Calculated properties

A Mo atom occupying a vanadium lattice site (Mo_V) (site 1 of 2) in rhombohedral TiTaV2O6 (space group R3, no. 146) (substitution level 1/8) was studied in PBEsol, where its average DOS within approximately ±0.4 eV of the Fermi level equals 0.488 states/eV per atom, its electron spin polarization in an energy window around E_F equals 27.24 %, its net μ_spin per cell equals 13.5 Bohr magnetons and its maximum spin magnetic moment on a single atom equals 1.432 Bohr magnetons.
Within optB88-vdW, a neutral missing Se atom (VSe) (3-fold site) in rhombohedral LaRh6Se8 (space group R-3, no. 148) (relative to the pure elements, supercell of 30 atoms) (remark: doubtful: it includes the strain energy of another functional's geometry) is found to have a formation energy E_f of 1.8 eV.
A neutral missing vanadium atom (Va_V) in rhombohedral Hf2V3Rh (space group R-3m, no. 166) (cell size N_atoms = 24) was studied in HISS, where its average DOS within approximately ±0.4 eV of the Fermi level equals 0.607 states/eV per atom.
Within HSEsol, a Ge atom occupying an Al lattice site (GeAl) in tetragonal Mo5RuAl2 (space group P-4m2, no. 115) (substitution level 1/8) is found to have an average DOS within approximately ±0.4 eV of the Fermi level of 0.430 states/eV per atom.
monoclinic tantalum dioxide (TaO2) (space group P21/c, no. 14) was studied in r2SCAN+rVV10, where its V/N equals 12 Å3/atom. In the lab, TaO2 (I41/a) shows a volume of 11.31 Å³/atom (diffraction).
Within PBEsol+D3(BJ), a Se atom occupying an O lattice site (SeO) (6-fold site) in orthorhombic Ca2Ga2O5 (space group Ima2, no. 46) (substitution level 1/20) is found to have a calculated largest E_g near the Fermi energy of 1.976 eV and a calculated E_gap (HOMO-LUMO) of 1.976 eV.
Within PBEsol, orthorhombic RuNi2Pt3 (space group Amm2, no. 38) is found to have an average DOS within approximately ±0.4 eV of the Fermi level of 1.678 states/eV per atom, an electron spin polarization in an energy window around E_F of -11.90 %, a maximum spin magnetic moment on a single atom of 0.557 Bohr magnetons and an excess enthalpy over a mechanical mixture of Amm2 RuNi5 and Amm2 RuPt5 of -61.35 meV per atom.
Within HSE06, tetragonal BaPbCr2O8 (space group I-4, no. 82) is found to have an excess enthalpy over a mechanical mixture of I41/a BaCrO4 and I41/a PbCrO4 of 6.467 meV per atom.
A Ti atom occupying a Zr lattice site (TiZr) in hexagonal ZrWN2 (space group P-6m2, no. 187) (substitution level 1/8) was studied in PBEsol, where its substitution energy E_sub equals -0.3 eV.
BaS2 (space group C2/c) was studied in HSE06@PBE, where its calculated energy band gap equals 2.5 eV. In the lab, BaS2 (C2/c) shows a band gap of 2.7 eV (film, 295 K, optical transmission).
Within PBEsol, a neutral missing F atom (VF) in hexagonal BiSF (space group P63mc, no. 186) (cell size N_atoms = 24) (remark: doubtful) is found to have a net μ_spin per cell of 0.089 Bohr magnetons and a maximum spin magnetic moment on a single atom of 0.021 Bohr magnetons.
the (1 1 0) monoclinic Rb2CdZn2O4 surface (space group C2/m, no. 12) (13.1 Å thin film) was studied in HSE06 (remark: doubtful: the cells may differ in a second way, such as a distortion that only some of them made, so their differences needn't come from the stated change), where its calculated direct gap E_g,dir equals 2.971 eV.
As substituting for P in LiEuPSe4 (space group Ama2) (25% As) was studied in r2SCAN, where its average DOS within approximately ±0.4 eV of the Fermi level equals 1.190 states/eV per atom, its electron spin polarization in an energy window around E_F equals 95.26 %, its net μ_spin per cell equals 27.84 Bohr magnetons and its maximum spin magnetic moment on a single atom equals 6.863 Bohr magnetons.
Within optPBE-vdW, the (1 0 1) tetragonal RhCo2 surface (space group P4/nmm, no. 129) (10.0 Å thin film) (remark: doubtful: it includes the strain energy of another functional's geometry) is found to have a γ_surf of 2.4 J/m^2.
Within r2SCAN, Cd substituting for Mg (site 2 of 2) in Mg2Zn3SSe4 (space group R3m) (1 in 8) is found to have a substitution energy E_sub of 1.5 eV.
Within MS0, a Ge atom occupying a Si lattice site (GeSi) in tetragonal CaAlSi (space group I41md, no. 109) (substitution level 1/10) is found to have an average DOS within approximately ±0.4 eV of the Fermi level of 0.326 states/eV per atom.